Calculated properties

DFT-PBEsol predicts that TiSi3C4 in P-4m2 has an orientationally averaged effective hole mass (harmonic average) of 0.655 m₀, a G_VRH of 94.50 GPa, a Young's modulus (Voigt–Reuss–Hill average) of 245.8 GPa, a single-crystal elastic constant C11 of 431.3 GPa and a single-crystal elastic constant C12 of 42.93 GPa.
DFT-PBE gives B2 NiAl in Pm-3m (external pressure of 2.5 GPa) a near-Fermi-level density of states (DOS, window half-width ≈ 0.2 eV) of 0.424 states/eV per atom and a mean magnitude of the group velocity on the Fermi surface of 7.217 10⁵ m/s.
DFT-PBEsol predicts that TaAs in P-6m2 (remark: doubtful) has a phonon-induced electrical resistivity parallel to the basal plane at 300 K of 31.71 μΩ cm, a c-axis resistivity due to electron-phonon scattering at 300 K of 12.76 μΩ cm, an e-ph coupling constant of 0.061 and an electronic mean free path ℓ at 300 K of 32.17 nm. As measured, TaAs (I41md) has a resistivity of 35 μΩ cm (single crystal, 300 K).
DFT-r2SCAN gives NiAs-type PtSn (under biaxial strain of -3.6% in the (0001) plane) a product of resistivity and electron mean free path in the ab plane of 8.901 10⁻¹⁶ Ω m², a c-axis resistivity–mean free path product of 14.78 10⁻¹⁶ Ω m², a strain energy per atom of 46.11 meV per atom and an avg. in-plane stress (+ = tension) of -9.923 GPa.
HSE06@PBE predicts that LiBC in P63/mmc has a calculated E_g^dir of 1.950 eV.
MACE-MPA-0 (machine-learned potential) gives ordered In0.5Ga0.5N in P3m1 (+2.4% biaxial strain in (0001), no Poisson relaxation) a strain energy per atom of 12.85 meV per atom and an avg. in-plane stress (+ = tension) of 5.991 GPa.
DFT-PBEsol predicts that GaBP2 in P-4m2 (-0.5% biaxial strain in the (001) plane) has an incompressibility of 121 GPa.
DFT-PBEsol gives CsCl-type ScRh an incompressibility of 154 GPa.